| formula | symmetry | system | method | remark | result | lab value |
|---|---|---|---|---|---|---|
| orthorhombic ZrRh | Pnma | dilute Cu impurity | r2SCAN | it replaces Rh; with a chemical potential of -1.72 eV for the replaced atom | enthalpy of solution from the pure element -0.23 eV | - |
| orthorhombic DyNiGa2(021) slab | Cmcm | terminated by Dy over Ga | r2SCAN | - | azimuthally averaged tensile surface stress 2.3 N/m | - |
| tetragonal BaCuSeF(100) slab | P4/nmm | terminated by BaCuSeF over BaCuSeF, from the bulk band edges | r2SCAN | - | IP 3.19 eV | BaCuSeF (P4/nmm): ionisation energy 5.17 eV (film, XPS/UPS) |
| 2H-tungsten diselenide | - | (Cl_{Se}–N_{Se}) defect complex | HSE06 | - | binding energy of the complex (energy released on pairing) for p-type limit, E_F = E_v 0.38 eV; binding energy of the complex (energy released on pairing) for E_F = E_v + E_g/2 0.74 eV; binding energy of the complex (energy released on pairing) for n-type limit, E_F = E_c 0.54 eV; binding energy of the complex (energy released on pairing) for neutral pair from neutral constituents 1.64 eV | - |
| tetragonal HfTi2Pt4Sb4(001) slab | I-42m | terminated by a half layer of HfSb2 over 2 Pt, from the bulk band edges | r2SCAN | - | IP 4.62 eV | - |
| orthorhombic zinc silicon nitride | Pna2_1 | interstitial zinc diffusion, ion charge: 2, path: the easiest that leads in all three directions | r²SCAN on a learned potential's paths | - | migration barrier E_m for 3D percolation 0.25 eV | - |
| monoclinic Sr2MgTeO6 | C2/m | Dy_{Sr} defect | r²SCAN with HSE06 band edges | further charges may be stable | number of unpaired non-4f electrons (q = +1) 0.00; number of unpaired non-4f electrons (q = 0) 1 | - |
| MgS2O7 | P-1 | O vacancy, site 2i at 0.22 0.52 0.86 | r²SCAN with HSE06 band edges | From another starting structure this defect rearranged the whole cell, so a lower form exists, its energies are upper limits, and its levels may be wrong | ZPL for capture of a valence-band hole (initial charge state -1) 5.03 eV; Franck-Condon shift d_FC for capture of a hole by a center of charge -1 1.84 eV; avg. phonon energy (h⁺ capture at q = -1) 59 meV; HR factor S, lower limit (h⁺ capture, charge state -1) 31.4; classical hole capture barrier from the configuration coordinate diagram (initial charge -1) 1.38 eV; emission maximum assuming radiative hole capture by a center of charge -1 3.19 eV | - |